DFT results

vdW-DF-C09 predicts that monoclinic TaSbO₅ in Pm, No. 6 has a formation energy of -2.01 eV per atom.
PET-MAD-S 1.6 (machine-learned potential) gives trigonal ordered Sc₀.₅In₀.₅N in P3m1, No. 156 a lowest optical phonon at the zone centre (negative if imaginary) of 73.46 cm⁻¹.
rev-vdW-DF2 predicts that trigonal Ge₂Y₂Te₅ in P-3m1, No. 164 (uniaxially strained by -0.5% along [1-100]) has a mean transverse strain of 0.113 %.
PET-OMat-S (machine-learned potential) predicts that cubic ordered Ge₀.₅Si₀.₅O₂ in F-43m, No. 216 (in the HfSiO₄ lattice) has a lowest optical phonon at the zone centre (negative if imaginary) of 154.6 cm⁻¹.
GGA-PBE predicts that B2 NiAl in Pm-3m, No. 221 has an elastic constant C44 of 117.8 GPa, a Poisson's ratio (Hill average) of 0.308, a longitudinal speed of sound in a polycrystal of 6.530 km/s, a transverse speed of sound in a polycrystal of 3.442 km/s and an elastic Debye temperature of 498.9 K. In the lab, it shows a C44 of 116 GPa and a Poisson's ratio of 0.313 (298 K).
GGA-PBEsol predicts that orthorhombic ordered Hf₀.₅Ti₀.₅Ge in Amm2, No. 38 has a formation energy of -0.53 eV per atom.
optB86b-vdW gives Pb4SSe3 in Pmmm a calculated band gap of 0.19 eV.
r²SCAN gives TaW in P4/mmm a density of states within about 0.2 eV of the Fermi level of 0.654 states/eV per atom and a mean Fermi velocity of 7.232 10⁵ m/s.
GFN1-xTB (tight binding) gives trigonal ordered Si₀.₅Sn₀.₅ in P3m1, No. 156 ((11-20)-plane biaxial strain: -1%) an energy relative to the unstrained cell of 1.503 meV/atom and a mean in-plane stress, positive in tension of -0.891 GPa.
DFT-LDA predicts that eta2-AlCu (remark: doubtful: it includes the strain energy of another functional's geometry) has an energy relative to the P-1 structure of 0.60 meV/atom.
DFT-LDA predicts that cubic CaB₆ (calcium boride) in Pm-3m, No. 221 (remark: without LO-TO splitting) has a highest zone-center phonon of 1315 cm⁻¹. As measured, it has a highest zone-centre phonon of 1279 cm⁻¹ (powder, Raman at ambient pressure).
GGA-PBE predicts that tetragonal HfSnS₄ (hafnium tin sulfide) in I-4, No. 82 has a lattice constant a of 6.067 Å, a lattice constant c of 10.26 Å, a density of 3.743 g/cm³ and a mean distance to the nearest neighbour of 2.410 Å.
GGA-PBEsol predicts that fluorite-type PbF₂ ((111)-plane biaxial strain: -1.5%) (remark: without LO-TO splitting) has a highest zone-center phonon of 257 cm⁻¹. In experiments on unstrained PbF2 (Fm-3m), the highest zone-centre phonon is 257 cm⁻¹ (300 K, Raman scattering).
SCAN predicts that CsCl-type LuAu (-3% (111) biaxial strain, out-of-plane dimension fixed) has a density of states within about 0.2 eV of the Fermi level of 0.411 states/eV per atom, a mean Fermi velocity of 8.462 10⁵ m/s, an energy relative to the unstrained cell of 37.59 meV/atom and a mean in-plane stress, positive in tension of -9.644 GPa.
r²SCAN+D3(BJ)-ATM predicts that monoclinic La₂GeSiO₇ in Cm, No. 8 (in the In₂GeSiO₇ lattice) has a mean electronic relative permittivity of 3.708 and a long-wavelength refractive index (mean over directions) of 1.926.
r²SCAN gives tetragonal YAl₄N₅ (yttrium aluminum nitride) in I4/m, No. 87 a calculated band gap of 2.99 eV.